First-principles data

1. orthorhombic intermetallic WPt2 [Immm]: PBEsol formation energy -0.38 eV per atom
2. monoclinic Cu2SiSe3 [Cc]: r2SCANh magnetic moment 0.00 μB per atom
3. monoclinic SbTeSe4 [P2/m]: r2SCAN+D4 shear modulus 14 GPa, Young's modulus 37 GPa
4. HgCdTe2 [C2/m]: r2SCAN shear modulus 9 GPa, Young's modulus 24 GPa
5. cubic strontium tin oxide (Sr6SnO8) [Fm-3m], (111) facet: r2SCAN surface energy 1.26 J/m²
6. moissanite-6H (SiC): DD-r2SCANH theoretical band gap 3.27 eV; vs experiment: band gap = 3.02 eV (6H)
7. monoclinic Bi7FeSb24Se48 [Cm]: r2SCAN+rVV10 volume 28.3 Å³ per atom
8. cubic Sc4PS3 [Pm-3m]: r2SCAN volume 17.9 Å³ per atom
9. Ni2VGa [Fm-3m], (111) surface, no spin: r2SCAN surface energy 2.09 J/m²
10. Ni3(AsO4)2 [Cmce], (120) surface: r2SCAN+U surface energy 1.24 J/m²
11. cubic magnesium mercury ruthenium sulfide (Mg3Hg12RuS16) [I-43m]: r2SCANh volume 24.9 Å³ per atom
12. Sr2OTe [P4/nmm]: HSE06 theoretical band gap 2.80 eV
13. Ba2Ag5Zn5 [Amm2]: r2SCAN+rVV10 magnetic moment 0.00 μB per atom
14. tetragonal BaGe2P2 [P42mc]: r2SCAN+rVV10 volume 24.7 Å³ per atom; vs experiment: volume = 24.66 Å³/atom (diffraction)
15. cubic samarium bismuth oxide (SmBi3O6) [Ia-3]: HSE06 (remark: 4f levels left out) theoretical least direct gap 3.73 eV, theoretical band gap with spin-orbit coupling 3.28 eV
16. triclinic Cd8Zn7BeTe12Se4 [P1]: HSEsol theoretical band gap with spin-orbit coupling 1.53 eV, density 5.79 g/cm³, energy above competing phases 38 meV/atom